Calculated properties

YScZr6Cu4 (I4mm)
functional: r²SCAN-L
density of states within about 0.4 eV of the Fermi level: 0.929 states/eV per atom

orthorhombic AuCu₂GaTe₄ (Amm2)
functional: DFT-HSE06
density of states within about 0.4 eV of the Fermi level: 0.340 states/eV per atom

InB5P3Sb3 (P3m1)
functional: DFT (LDA)
density of states within about 0.4 eV of the Fermi level: 0.151 states/eV per atom

Ni3Cd (I4/mmm), no spin
functional: DFT-r2SCAN
density of states within about 0.4 eV of the Fermi level: 1.380 states/eV per atom

cubic Fe₉Se₈ (Fm3̄m)
functional: DFT-r2SCAN
remark: doubtful
density of states within about 0.4 eV of the Fermi level: 0.657 states/eV per atom
spin polarisation near the Fermi level: 5.47 %
largest spin moment on one atom: 2.705 μB

trigonal In₃HfRh₈ (P3m1)
functional: BLYP
density of states within about 0.4 eV of the Fermi level: 0.987 states/eV per atom

tetragonal ScAg₂O₄ (I4₁/a), uniaxial [001] strain of -0.75%
functional: DFT-PBEsol
remark: doubtful: the average over energy may be far from the value at the Fermi level itself, and can even change the other way
density of states within about 0.4 eV of the Fermi level: 0.500 states/eV per atom

monoclinic NiPtAg₄Cu₁₀ (Pm)
functional: rev-vdW-DF2
density of states within about 0.4 eV of the Fermi level: 0.396 states/eV per atom

orthorhombic Sr₂Y₄Au₄ZnAgIn₆ (Imm2)
functional: DFT-r2SCAN
density of states within about 0.4 eV of the Fermi level: 0.377 states/eV per atom

tetragonal Nb₅Ge₃, at 15 GPa
functional: BEEF-vdW
density of states within about 0.4 eV of the Fermi level: 0.429 states/eV per atom

orthorhombic TaRuSi (Pnma), at the lattice parameters of TaCoSi
functional: GAM
density of states within about 0.4 eV of the Fermi level: 0.600 states/eV per atom

tetragonal AlGaSnBi₂ (I4̄m2)
functional: AM05
density of states within about 0.4 eV of the Fermi level: 0.497 states/eV per atom

orthorhombic tungsten silicide (WSi₂) (Pnma)
functional: DFT-PBEsol
density of states within about 0.4 eV of the Fermi level: 0.106 states/eV per atom

tetragonal CrPt₅P (P4/mmm), parallel (FM) spin order
functional: DFT-PBEsol
density of states within about 0.4 eV of the Fermi level: 0.743 states/eV per atom
spin polarisation near the Fermi level: 70.81 %
largest spin moment on one atom: 2.963 μB

Co (Fm-3m), spins tetrahedral
functional: DFT-PBEsol
density of states within about 0.4 eV of the Fermi level: 2.370 states/eV per atom
largest spin moment on one atom: 0.020 μB
experimental value: Co (cubic close-packed (fcc), nanocrystalline, Fm-3m): ordered moment = 1.8 μB (film, 21.6 nm, for Co, 300 K, SQUID magnetometry)

tetragonal Pd₄Pt₄Si₃Ge (I4mm)
functional: optB88-vdW
density of states within about 0.4 eV of the Fermi level: 0.210 states/eV per atom

orthorhombic LaCo₂P (Cmmm), FM state
functional: GAM
density of states within about 0.4 eV of the Fermi level: 0.933 states/eV per atom
spin polarisation near the Fermi level: -41.94 %
largest spin moment on one atom: 1.059 μB

orthorhombic Nb₂VReS₈ (Imm2)
functional: DFT (LDA)
density of states within about 0.4 eV of the Fermi level: 0.410 states/eV per atom

orthorhombic ZrNbFe₂P₂ (Pmn2₁)
functional: mTASK
remark: doubtful: the average over energy may be far from the value at the Fermi level itself, and can even change the other way
density of states within about 0.4 eV of the Fermi level: 0.531 states/eV per atom

Al2IrCrO8 (Cmmm), on the lattice of Sc2IrCrO8
functional: MS-B86bl
density of states within about 0.4 eV of the Fermi level: 0.395 states/eV per atom
spin polarisation near the Fermi level: 13.43 %
largest spin moment on one atom: 2.234 μB

orthorhombic Ag₄MnNiGe₂S₈ (Amm2)
functional: DFT-PBEsol
density of states within about 0.4 eV of the Fermi level: 0.421 states/eV per atom
spin polarisation near the Fermi level: 4.66 %
largest spin moment on one atom: 4.036 μB

tetragonal MnAu₉Cu₂ (P4/mmm), at 5 GPa
functional: DFT-r2SCAN
density of states within about 0.4 eV of the Fermi level: 0.316 states/eV per atom
spin polarisation near the Fermi level: -18.61 %
largest spin moment on one atom: 4.281 μB

orthorhombic FeAg₃F₇ (Cmmm), +3.6% [100]/[001] shear strain
functional: DFT-r2SCAN
density of states within about 0.4 eV of the Fermi level: 0.356 states/eV per atom
spin polarisation near the Fermi level: 56.08 %
largest spin moment on one atom: 4.246 μB
energy relative to the unstrained cell: 0.727 meV/atom
shear stress: 0.469 GPa

trigonal Au₃Ag₄Cu₂In₃ (P3m1)
functional: DFT-r2SCAN
density of states within about 0.4 eV of the Fermi level: 0.246 states/eV per atom

FeCr2S4 (Fd-3m), +0.5% uniaxial strain along [001]
functional: DFT-PBEsol
density of states within about 0.4 eV of the Fermi level: 0.518 states/eV per atom
spin polarisation near the Fermi level: 78.65 %
largest spin moment on one atom: 2.813 μB
energy relative to the unstrained cell: 0.117 meV/atom
uniaxial stress, positive in tension: 0.506 GPa
experimental value: unstrained FeCr2S4 (Fd-3m): ordered moment = 4.2 μB (powder, for Fe, neutron diffraction)

monoclinic Ca₈Ni₃Pt (Pm), uniaxial [001] strain of -2.4%
functional: v2-sregTM
density of states within about 0.4 eV of the Fermi level: 0.757 states/eV per atom

trigonal Sn₉Si₇ (P3m1), under biaxial strain of +0.75% in the (0001) plane
functional: DFT-r2SCAN
density of states within about 0.4 eV of the Fermi level: 0.136 states/eV per atom
energy relative to the unstrained cell: 1.178 meV/atom
mean in-plane stress, positive in tension: 0.874 GPa

orthorhombic Zr₂WReS₈ (Pmm2), +1.5% [100]/[001] shear strain
functional: vdW-DF3-opt2
density of states within about 0.4 eV of the Fermi level: 0.434 states/eV per atom
energy relative to the unstrained cell: 0.570 meV/atom
shear stress: 0.635 GPa

tetragonal HfZrPt₁₂In₂ (I4/mmm)
functional: DFT-PBEsol
density of states within about 0.4 eV of the Fermi level: 0.481 states/eV per atom

trigonal Zr₃NbMg₂C₂ (P3m1), P3m1-ordered, unlike-pair fraction 17%
functional: DFT-PBEsol
density of states within about 0.4 eV of the Fermi level: 0.740 states/eV per atom

orthorhombic Sn₂Si₄C₃Ge₃ (Pmm2), under biaxial strain of -2% in the (010) plane
functional: TPSS
density of states within about 0.4 eV of the Fermi level: 0.073 states/eV per atom

tetragonal MnPtCu₂ (I4/mmm), uud state
functional: AM05
density of states within about 0.4 eV of the Fermi level: 0.491 states/eV per atom
spin polarisation near the Fermi level: -7.88 %
largest spin moment on one atom: 3.568 μB
energy relative to the parallel start: 90.08 meV per Mn atom